formula; symmetry; system; measured; functional; remark; result
Au₂BiNi₃; P-6m2; -; -; HSE06; -; frequency of the lowest Γ-point optical mode (negative values denote imaginary frequencies) 33.02 1/cm
zinc-blende indium nitride; -; +1.6% biaxial strain in the (001) plane; -; AM05; -; frequency of the lowest Γ-point optical mode (negative values denote imaginary frequencies) 427.7 1/cm
SrAuSb; P-6m2; +1.6% uniaxial strain along [11-20]; -; HSE06; -; "N(E) within ~0.2 eV of EF 0.069 states/eV per atom; strain energy per atom 2.303 meV per atom; σ (uniaxial, tension positive) 1.654 GPa"
RbNa2As; Fm-3m; -; -; HSE06; -; electron effective mass 0.10 m0
Li₂Si; R-3m; -; -; HSE06; -; ΔEf -0.2 eV/atom
I₂O₄Pb₃Se; Amm2; -; -; r2SCAN; -; computed band-gap energy 1.6 eV
AlB₄N₅; I-4m2; at 7.5 GPa; -; PET-MAD-S 1.6 (machine-learned potential); -; "lattice thermal conductivity at 300 K, averaged over x, y and z 319.0 W m⁻¹ K⁻¹; phonon thermal conductivity κph in the plane normal to c at 300 K 394.5 W m⁻¹ K⁻¹; isotopically pure lattice thermal conductivity κ_pure at 300 K, averaged over x, y and z 379.5 W m⁻¹ K⁻¹"
BiTaTi₂; P4/mmm; -; -; PBEsol+DMFT; -; "maximum dynamically screened moment of a d shell in the paramagnetic state 0.147 μ_B; largest instantaneous d-electron local moment 1.650 μ_B; mass enhancement m*/m 1.154"
Ga₂Li₂S₃Se; C2; -; -; r2SCAN; -; atomic volume 21 Å^3/atom
wurtzite GaAs; P63mc; +3% biaxial strain in the (11-20) plane; GaAs (P63mc): highest zone-centre phonon = 267 cm⁻¹ (nanostructure, Raman scattering at room temperature); Tersoff (force field); without LO-TO splitting; highest-frequency Γ mode without LO–TO splitting 332 1/cm
AlInO₆SnSr; R3; +1% biaxial strain in the (11-20) plane; -; PBEsol; -; computed minimum direct energy gap 2.892 eV
Cd₃Ni₂Zr; P6/mmm; -; -; HSE03; without LO-TO splitting; highest-frequency Γ mode without LO–TO splitting 278 1/cm
Ag₂PbTe₄Zn; I-42m; at 3 GPa; -; optB88-vdW; -; atomic volume 33 Å^3/atom
Ge₂In₂La; P-3m1; -; -; MACE-MPA-0 (machine-learned potential); -; ΔEf -0.4 eV/atom
SnSb2S2Te2; R3m; -; -; r2SCAN+rVV10; -; ΔEf -0.2 eV/atom
CHf₂N₃Nb₂; P4mm; -; -; r2SCAN; -; N(E) within ~0.2 eV of EF 0.328 states/eV per atom
Y2LiSb4; P-4m2; -; -; PBEsol; -; "elastic stiffness c33 77.55 GPa; elastic stiffness c44 24.96 GPa; polycrystalline Poisson's ratio ν (Hill average) 0.289; longitudinal acoustic velocity (polycrystalline average) 3.935 km s⁻¹; vt (polycrystal) 2.142 km s⁻¹; elastic-constant Debye temperature TD 244.4 K"
Cd₂Hg₂Se₅Sn; I-4m2; -; -; LDA; -; atomic volume 29 Å^3/atom
RuTa₃W₂; P4/mmm; -; -; r2SCAN; -; c-axis resistivity–mean free path product 14.42 10⁻¹⁶ Ω m²
AlN₂Sc; R-3m; -2.4% uniaxial strain along [11-20]; -; PET-OMAD-S (machine-learned potential); -; atomic volume 10 Å^3/atom
HTi₂; C2/m; -; -; r2SCAN; -; atomic volume 12 Å^3/atom
stannite Cu2HgSnSe4; I-42m; +1.5% uniaxial strain along [110]; unstrained Cu2HgSnSe4 (tetragonal, I-42m): band gap = 0.17 eV; HSE06; -; computed band-gap energy 0.3 eV
GeN₈Si₅; F-43m; -; -; GFN1-xTB (tight binding); -; atomic volume 9 Å^3/atom
AuNSr₂; R-3m; -; -; EV93; -; computed minimum direct energy gap 0.939 eV
Cu₃Pt₂; C2/m; -; -; MACE-MPA-0 (machine-learned potential); -; atomic volume 14 Å^3/atom
AlIn₃P₄; P-43m; -3% uniaxial strain along [111], other dimensions held; AlIn3P4 (alloy, P63mc): band gap = 2.05 eV (nanostructure, 300 K, cathodoluminescence); GLLB-SC; -; computed minimum direct energy gap 2.314 eV
MoN₃Y; Ama2; +1.5% biaxial strain in the (010) plane, other dimensions held; -; MN15; -; computed band-gap energy 3.7 eV
Rb3Cl2Br; P-3m1; -; -; r2SCAN; -; electron effective mass 0.42 m0
Na2AgTlBr2Cl4; P1; -; -; PBEsol; -; ΔEf -1.1 eV/atom
CuKNa₄O₂Se; P4/mmm; +3% uniaxial strain along [001]; -; PBEsol; -; atomic volume 21 Å^3/atom
Ba4CoCuAg2N2; I4/mmm; -; -; SevenNet-l3i5 (machine-learned potential); without LO-TO splitting; highest-frequency Γ mode without LO–TO splitting 665 1/cm
HfIr₂La; P4/mmm; -; -; HSE06; -; frequency of the lowest Γ-point optical mode (negative values denote imaginary frequencies) 74.10 1/cm